1T-PtSe2 [P-3m1], on the lattice of CrSe2; rVV10 (remark: without LO-TO splitting); highest-frequency Γ mode without LO–TO splitting 220 cm-1
SrCaMgSe3 [C2/c]; AM05; cell volume per atom 25.4 Å³ per atom
orthorhombic Sc3AlO [Cmmm]; r2SCAN+D3(BJ)-ATM; formation energy -1.57 eV atom⁻¹
tetragonal Rh2PtInB [P4/mmm]; DFT (r2SCAN); free-carrier plasma energy averaged over all directions 1.641 eV; in-plane Drude plasma frequency 1.733 eV; c-axis Drude plasma frequency 1.440 eV; product of resistivity and electron mean free path, averaged over directions 71.78 10⁻¹⁶ Ω m²; in-plane ρ0 × λ (⊥ c) 63.46 10⁻¹⁶ Ω m²; ρλ along the c-axis 97.30 10⁻¹⁶ Ω m²
trigonal Nb5MoC3N3 [P3m1]; TPSS; density of electronic states g(E) within roughly 0.4 eV on either side of the Fermi level 0.384 states/eV per atom
monoclinic BaNbSbO6 [Cm]; DFT-PBEsol; orientationally averaged electronic relative permittivity εr,∞ 4.030; long-wavelength index of refraction (isotropic average) 2.007
tetragonal TaV2C3 [P4/nmm]; DFT-PBEsol; cell volume per atom 9.6 Å³ per atom
VIr [Pm-3m]; DFT (LDA) (remark: doubtful); formation energy -0.15 eV atom⁻¹
rhombohedral RbScSe2 [R-3m]; WC; directional harmonic mean hole mass ⟨1/mh*⟩⁻¹ 0.365 m_0
trigonal ZrSn3S7Se [P3m1]; hybrid DFT (HSE06) (remark: doubtful: it includes the strain energy of another functional's geometry); formation energy -0.75 eV atom⁻¹
rhombohedral HgCd2S2Se [R3m]; HISS+SOC; θD from elastic constants 201.2 K
monoclinic Ru3Ni2Al5 [P2/m]; MACE-MPA-0 (machine-learned potential); lowest zone-centre optic mode frequency (negative when imaginary) 132.5 cm-1
tetragonal SrPt2B2C [I4/mmm]; DFT (LDA); formation energy -0.53 eV atom⁻¹
trigonal IrTeBr [P3m1], lattice parameters set to IrTeCl values; r2SCAN+D3(BJ); lowest zone-centre optic mode frequency (negative when imaginary) 122.9 cm-1
trigonal Mg2H2O3 [P-3m1], under uniaxial strain of -1% in the [11-20] direction; r2SCAN+D3(BJ); lowest zone-centre optic mode frequency (negative when imaginary) 152.4 cm-1
monoclinic CsNaTeBr4Cl2 [C2]; HSE12; calculated bandgap 3.74 eV
tetragonal LaYGeMoO8 [I-4]; AM05 (remark: doubtful: it includes the strain energy of another functional's geometry); formation energy -2.61 eV atom⁻¹
Au, under biaxial strain of -3% in the (111) plane; N12; in-plane ρ0 × λ (⊥ c) 8.246 10⁻¹⁶ Ω m²; ρλ along the c-axis 8.615 10⁻¹⁶ Ω m²; average in-plane normal stress (+ tensile, − compressive) -7.454 GPa
Ga2BN2As [Imm2]; DFT (r2SCAN); calculated bandgap 0.99 eV
orthorhombic K2Tl2Se3S [Fmm2]; DFT (r2SCAN); effective mass of electrons 0.39 m_0
rhombohedral InHCl2 [R-3m]; RPA@r2SCAN; formation energy -0.65 eV atom⁻¹
rhombohedral LaOsH6 [R-3m], lattice parameters set to ThOsH6 values; DFT-PBEsol; density of electronic states g(E) within roughly 0.2 eV on either side of the Fermi level 0.453 states/eV per atom; spin polarization P close to the Fermi level -56.60 %
rhombohedral Na2SiSeO6 [R3], under biaxial strain of +1.5% in the (11-20) plane; DFT-PBEsol (remark: without LO-TO splitting); highest-frequency Γ mode without LO–TO splitting 749 cm-1
B-type Lu2O3; DFT (r2SCAN) (remark: without LO-TO splitting); highest-frequency Γ mode without LO–TO splitting 641 cm-1 [experiment: Lu2O3 (Ia-3): highest zone-centre phonon 612 cm⁻¹ (Raman)]
Al2SiSe [I-42d]; revTPSS; effective mass of electrons 0.34 m_0
tetragonal ZnIn2SnAs4 [I-42m]; DFT-PBEsol; formation energy -0.17 eV atom⁻¹
TaAs [I41md], +1.5% uniaxial strain along [001]; HISS; total energy per atom referenced to zero strain 2.806 meV atom⁻¹; tension-positive uniaxial stress 3.516 GPa
tetragonal BiSbO4 [I4_1/a]; DFT-PBEsol; lowest zone-centre optic mode frequency (negative when imaginary) 57.91 cm-1; orientationally averaged electronic relative permittivity εr,∞ 6.076; long-wavelength index of refraction (isotropic average) 2.465; birefringence (ne − no) -0.030
K3GeSe3 [C2/m]; DFT (r2SCAN) (remark: without LO-TO splitting); highest-frequency Γ mode without LO–TO splitting 296 cm-1
monoclinic ordered Zr0.5Ti0.5Si [P2_1/m]; r2SCAN+SOC; formation energy -0.86 eV atom⁻¹
tetragonal Sc3FeRh2 [P4/mmm]; vdW-DF2 (remark: doubtful: it includes the strain energy of another functional's geometry); formation energy -0.71 eV atom⁻¹
orthorhombic Ti2Ga3B [Imm2]; MS0 (remark: doubtful: it includes the strain energy of another functional's geometry); formation energy referenced to the P6/mmm phases of TiB2 and TiGa2 326.5 meV atom⁻¹